DFT results

1. Ga4As3Sb (No. 115): MS1 volume per atom 24.6 Å^3/atom
2. CoPtCu5 (No. 160), +1.2% biaxial strain in the (0001) plane: r2SCAN net magnetic moment μ 0.26 Bohr magnetons per atom
3. CdHg3Te4 (No. 121), -1% biaxial strain in the (100) plane: Stillinger-Weber (force field) volume per atom 33.5 Å^3/atom
4. Ti2V3Rh (No. 166): HSE06 volume per atom 14.6 Å^3/atom
5. YSc2Pb4 (No. 71): PET-OMat-S (machine-learned potential) (remark: doubtful: it relaxed to a cell whose proportions differ from the given one's by over 8%) formation energy -0.23 eV/atom
6. BaSrO2 (P-6m2), +2% uniaxial strain along [11-20], other dimensions held: PBEsol wavenumber of the lowest-lying optical phonon at the Brillouin zone centre (negative if imaginary) 93.87 cm-1, average electronic part of the relative permittivity 4.349, isotropically averaged refractive index n(λ → ∞) 2.086
7. MgCdS2 (No. 123): r2SCAN volume per atom 19.1 Å^3/atom
8. K2SnSeTe (No. 11): PBEsol real refractive index (589 nm) 2.700, k (589 nm) 0.605, real refractive index (193 nm) 1.258, k (193 nm) 1.446
9. BaRh2Ge2 (I4/mmm): rev-vdW-DF2 (remark: doubtful: it includes the strain energy of another functional's geometry) formation energy -0.71 eV/atom
10. H2Cd2O3 (No. 164): BEEF-vdW volume per atom 12.3 Å^3/atom
11. Ca2RuBiO6 (No. 12): HSE12 theoretical electronic band gap 1.14 eV
12. Cu2ZnSnS4 (copper zinc tin sulphide) (No. 39): PBEsol volume per atom 19.6 Å^3/atom; vs expt.: Cu2ZnSnS4 (I-4): volume 20.02 Å³/atom (293 K, diffraction)